Volume, by material and method

AuBrF6 (P21)
- calculated, r2SCAN+rVV10: 15.17 Å³/atom
- experiment: 16.37 Å³/atom (diffraction)

CsNiBr3 (P63/mmc)
- calculated, MACE-MPA-0 (machine-learned potential): 33.09 Å³/atom
- calculated, r2SCAN+rVV10: 29.72 Å³/atom
- calculated, SevenNet-l3i5+D3(BJ) (machine-learned potential): 30.05 Å³/atom
- calculated, HSE: 32.27 Å³/atom
- calculated, r²SCAN: 31.14 Å³/atom
- calculated, r2SCAN+U+rVV10: 29.94 Å³/atom
- calculated, GGA-PBE: 32.61 Å³/atom
- calculated, GGA-PBEsol: 29.32 Å³/atom
- experiment: 29.66 Å³/atom (100 K, diffraction)

Li3RuO4 (P2/c)
- calculated, r2SCAN+rVV10: 8.75 Å³/atom
- calculated, r²SCAN: 8.87 Å³/atom
- calculated, GGA-PBE: 9.19 Å³/atom
- experiment: 8.96 Å³/atom (293 K, diffraction)

C11H9N3O (P-1)
- calculated, r2SCAN+rVV10: 9.1 Å³/atom
- experiment: 9.57 Å³/atom (120 K, diffraction)
- experiment: 9.69 Å³/atom (173 K, diffraction)

TmAu (Pm-3m)
- calculated, PBE+D3+U: 22.73 Å³/atom
- calculated, GGA-PBE: 23.52 Å³/atom
- calculated, PET-OMat-S (machine-learned potential): 22.41 Å³/atom
- experiment: 21.80 Å³/atom (diffraction)
- experiment: 21.73 Å³/atom (diffraction)

C6H10Ba2O12S2 (P21/m)
- calculated, r2SCAN+rVV10: 11.24 Å³/atom
- experiment: 11.31 Å³/atom (295 K, diffraction)

Li2Ti6O13 (C2/m)
- calculated, r2SCANh: 12.28 Å³/atom
- calculated, r2SCAN+rVV10: 12.31 Å³/atom
- calculated, HSE: 12.27 Å³/atom
- calculated, the RPA on the volume (on PBEsol's orbitals): 12.48 Å³/atom
- calculated, r²SCAN: 12.39 Å³/atom
- experiment: 12.32 Å³/atom (diffraction)

K2H2P2O6·2H2O (P21/c)
- calculated, r²SCAN: 11.7 Å³/atom
- experiment: 11.71 Å³/atom (100 K, diffraction)

KZn4(BO3)3 (P2/c)
- calculated, r²SCAN: 12.64 Å³/atom
- calculated, HSEsol: 12.57 Å³/atom
- calculated, GGA-PBE: 13.31 Å³/atom
- calculated, revPBE+D3: 12.77 Å³/atom
- calculated, vdW-DF2: 13.52 Å³/atom
- calculated, optB88-vdW: 12.74 Å³/atom
- calculated, LDA: 12.1 Å³/atom
- calculated, HSE: 12.98 Å³/atom
- experiment: 12.70 Å³/atom (diffraction)

triclinic K2Cr2O7
- calculated, r²SCAN: 16.37 Å³/atom
- experiment: 16.42 Å³/atom (diffraction)
- experiment: 16.50 Å³/atom (296 K, diffraction)
- experiment: 16.49 Å³/atom (296 K, diffraction)

C7H7N3O2S (P-1)
- calculated, r2SCAN+rVV10: 10.15 Å³/atom
- experiment: 11.12 Å³/atom (294 K, diffraction)

C4H6CdO2S4 (C2/c)
- calculated, r2SCAN+rVV10: 12.93 Å³/atom
- experiment: 13.21 Å³/atom (123 K, diffraction)

Eu2(CN2)Cl2 (C2/m)
- calculated, PET-OMat-S (machine-learned potential): 20.94 Å³/atom
- calculated, GGA-PBEsol: 19.42 Å³/atom
- calculated, r²SCAN: 20.5 Å³/atom
- calculated, GGA-PBE: 20.92 Å³/atom
- calculated, MACE-MPA-0 (machine-learned potential): 20.67 Å³/atom
- experiment: 20.79 Å³/atom (diffraction)

orthorhombic Ru2Si3
- calculated, revPBE: 14.08 Å³/atom
- calculated, BLYP: 14.64 Å³/atom
- calculated, LDA: 13.37 Å³/atom
- calculated, HSE: 13.47 Å³/atom
- calculated, r²SCAN: 13.72 Å³/atom
- calculated, GGA-PBE: 13.95 Å³/atom
- calculated, rev-vdW-DF2: 13.87 Å³/atom
- calculated, RPBE: 14.14 Å³/atom
- experiment: 13.45 Å³/atom (diffraction)

TbNi10Si2 (P4/nmm)
- calculated, r²SCAN: 11.69 Å³/atom
- calculated, GGA-PBE: 11.97 Å³/atom
- experiment: 12.06 Å³/atom (diffraction)

D024 HfPd3 (P63/mmc)
- calculated, LDA: 15.07 Å³/atom
- calculated, HSE: 15.78 Å³/atom
- calculated, GGA-PBE: 16.14 Å³/atom
- calculated, vdW-DF-cx: 15.52 Å³/atom
- calculated, r²SCAN: 15.78 Å³/atom
- calculated, rVV10: 16.5 Å³/atom
- calculated, PBE0: 15.8 Å³/atom
- calculated, GGA-PBEsol: 15.48 Å³/atom
- experiment: 15.57 Å³/atom (diffraction)